Simulation summary

crystal & space group & case & observed & method & remark & result \\
\hline
Tl$_3$TaS$_3$Se & R3m, No. 160 & Cd$_{\mathrm{Tl}}$, 1 in 12 & - & DFT-PBEsol & - & calculated widest gap near the Fermi level 1.096 eV; calculated gap between filled and empty levels 0.000 eV \\
strontium dialuminate (SrAl$_4$O$_7$) & C2/c, No. 15 & Sc$_{\mathrm{Al}}$ (site 2 of 2), 1 in 8 & SrAl4O7 (C2/c): optical gap = 5.11 eV (powder, doped with 15% Dy3+, combustion synthesis, UV absorption) & DFT-HSE06 & - & calculated widest gap near the Fermi level 5.441 eV; calculated gap between filled and empty levels 5.441 eV \\
MgZn$_2$O$_3$ & P$\bar{3}$m1, No. 164 & Mn$_{\mathrm{Zn}}$ (site 2 of 2), 1 in 16 & MgZn2O3 (alloy, P63mc): band gap = 3.99 eV (film, optical transmission) & B1WC & doubtful & calculated widest gap near the Fermi level 1.606 eV \\
orthorhombic calcium metagermanate perovskite & - & - & - & rev-vdW-DF2 & - & calculated widest gap near the Fermi level 2.322 eV; calculated gap between filled and empty levels 2.322 eV \\
As2Se3 & C2/m & Ti substituting for As (6-fold site), 4.17% Ti & undoped As2Se3 (phase not stated): optical gap = 1.78 eV (single crystal, 298 K, photon energy where absorption coefficient is 100 cm-1) & DFT (LDA) & - & calculated widest gap near the Fermi level 0.468 eV \\
Al$_2$S$_2$ClBr & Cm, No. 8 & - & - & DD-r2SCANH & - & calculated widest gap near the Fermi level 5.790 eV; calculated gap between filled and empty levels 5.790 eV \\
VPO4F & C2/c & neutral P vacancy, 28-atom cell & - & DFT-r2SCAN & - & calculated widest gap near the Fermi level 1.688 eV; calculated gap between filled and empty levels 0.000 eV \\
thortveitite-type indium germanate & C2/m, No. 12 & Pb$_{\mathrm{Ge}}$, 1 in 6 & undoped In2Ge2O7 (C2/m): band gap = 4.43 eV & DFT-HSE06 & - & calculated widest gap near the Fermi level 3.330 eV; calculated gap between filled and empty levels 3.330 eV \\
geikielite (MgTiO3) & R-3 & Cd substituting for Mg, 1 in 8 & undoped MgTiO3 (R-3): band gap = 3.7 eV (298 K) & DFT-HSE06 & - & calculated widest gap near the Fermi level 5.078 eV; calculated gap between filled and empty levels 5.078 eV \\
beta-lithium orthotantalate & - & S$_{\mathrm{O}}$ (site 4 of 4), 1 in 16 & undoped Li3TaO4 (C2/c): smallest direct gap = 4.85 eV (diffuse reflectance) & evGW@r2SCAN & - & calculated widest gap near the Fermi level 5.886 eV; calculated gap between filled and empty levels 5.886 eV \\
MgCd$_3$Te$_4$ & Cm, No. 8 & Ga$_{\mathrm{Cd}}$ (site 2 of 3), 1 in 12 & - & r2SCAN+rVV10 & doubtful: the moment doesn't fit the electron count, so bands are partly filled on this k-mesh & calculated widest gap near the Fermi level 0.774 eV; calculated gap between filled and empty levels 0.000 eV \\
ScIn$_3$Ga$_2$N$_6$ & P3m1, No. 156 & neutral v$_{\mathrm{N}}$ (site 3 of 6), 36-atom cell & - & DFT-HSE06 & - & calculated widest gap near the Fermi level 1.703 eV; calculated gap between filled and empty levels 0.000 eV; largest spin moment on one atom 0.072 μB \\
SnPtS2Se2 & - & sheet & - & DFT-HSE06 & - & calculated widest gap near the Fermi level 1.695 eV; calculated gap between filled and empty levels 1.695 eV \\
K5AgO2Cl2 & Cmmm & neutral K vacancy (14-fold site), 30-atom cell & - & DFT-HSE06 & - & calculated widest gap near the Fermi level 2.648 eV; net spin moment of the cell 1 μB; largest spin moment on one atom 0.247 μB \\
SrAgBiSe$_3$ & P2$_1$/m, No. 11 & - & - & r2SCAN+rVV10 & - & calculated widest gap near the Fermi level 1.194 eV; calculated gap between filled and empty levels 1.194 eV \\
magnesium nitride (Mg$_3$N$_2$) & P6$_3$/mmc, No. 194 & - & Mg3N2 (anti-bixbyite, Ia-3): band gap = 2.8 eV & M11 & - & calculated widest gap near the Fermi level 7.969 eV; calculated gap between filled and empty levels 7.969 eV \\
delafossite copper indium oxide & R$\bar{3}$m, No. 166 & - & - & GW (G0W0@r2SCAN) & - & calculated widest gap near the Fermi level 1.728 eV; calculated gap between filled and empty levels 1.728 eV \\
YSc$_2$N$_3$ & Pmmn, No. 59 & C$_{\mathrm{N}}$ (next to 4 Sc and 2 Y), 4.17% C & - & DFT-HSE06 & doubtful: the run may have ended in a false, metastable or unconverged electronic or spin state & calculated widest gap near the Fermi level 0.557 eV; calculated gap between filled and empty levels 0.000 eV; net spin moment of the cell 0.250 μB; largest spin moment on one atom 0.080 μB \\
LaAuS$_2$ & Pc, No. 7 & neutral S$_{\mathrm{i}}$, 32-atom cell & - & DD-r2SCANH & - & calculated widest gap near the Fermi level 3.104 eV; calculated gap between filled and empty levels 3.104 eV \\
Mg$_3$Nb$_6$O$_{11}$ & P$\bar{3}$m1, No. 164 & - & - & r2SCAN+rVV10 & - & calculated widest gap near the Fermi level 0.480 eV; calculated gap between filled and empty levels 0.480 eV \\
AgHg$_2$AlTe$_4$ & I$\bar{4}$2m, No. 121 & - & - & DFT-HSE06 & - & calculated widest gap near the Fermi level 0.948 eV; calculated gap between filled and empty levels 0.948 eV \\
KSO$_4$ & P$\bar{1}$, No. 2 & neutral v$_{\mathrm{O}}$ (site 3 of 4), 24-atom cell & - & DFT-HSE06 & doubtful: it relaxed to a cell whose proportions differ from the given one's by over 8% & calculated widest gap near the Fermi level 5.773 eV; calculated gap between filled and empty levels 5.773 eV \\
Cs$_2$NaMnH$_6$ & P$\bar{3}$m1, No. 164 & - & - & HISS & doubtful & calculated widest gap near the Fermi level 3.549 eV \\
Mg$_2$Zn$_3$S$_4$Se & Cm, No. 8 & neutral v$_{\mathrm{S}}$ (site 3 of 4), 30-atom cell & - & DFT-HSE06 & - & calculated widest gap near the Fermi level 2.855 eV; calculated gap between filled and empty levels 2.855 eV \\
half-Heusler TiPtGe & F-43m & - & - & DFT-HSE06 & - & calculated widest gap near the Fermi level 1.640 eV; calculated gap between filled and empty levels 1.640 eV \\
NbOsSb & F-43m & neutral Os vacancy, 24-atom cell & - & LAK & doubtful: the moment doesn't fit the electron count, so bands are partly filled on this k-mesh & calculated widest gap near the Fermi level 0.550 eV; calculated gap between filled and empty levels 0.000 eV \\
Pb$_3$SnSe$_4$ & Pmn2$_1$, No. 31 & Ge$_{\mathrm{Pb}}$ (site 1 of 2), 1 in 12 & - & HISS & - & calculated widest gap near the Fermi level 0.300 eV; calculated gap between filled and empty levels 0.300 eV \\
Ba$_6$HfO$_8$ & Fm$\bar{3}$m, No. 225 & - & - & DD-r2SCANH & - & calculated widest gap near the Fermi level 4.635 eV; calculated gap between filled and empty levels 4.635 eV \\
Na$_{10}$SrSn$_{12}$ & I$\bar{4}$3m, No. 217 & - & - & BEEF-vdW & - & calculated widest gap near the Fermi level 0.728 eV; calculated gap between filled and empty levels 0.728 eV \\
celestine (strontium sulfate) & Pnma, No. 62 & - & - & r2SCAN0 & - & calculated widest gap near the Fermi level 9.463 eV; calculated gap between filled and empty levels 9.463 eV \\
CuC$_4$N$_2$H$_4$Cl$_2$ & - & neutral v$_{\mathrm{Cl}}$ in a sheet, 26-atom cell & - & HSE12 & doubtful & calculated widest gap near the Fermi level 1.479 eV \\
RbMnO$_2$ & P$\bar{1}$, No. 2 & N$_{\mathrm{O}}$ (site 4 of 6), 1 in 12 & - & DFT-r2SCAN & not the ground state & calculated widest gap near the Fermi level 1.480 eV; calculated gap between filled and empty levels 1.480 eV \\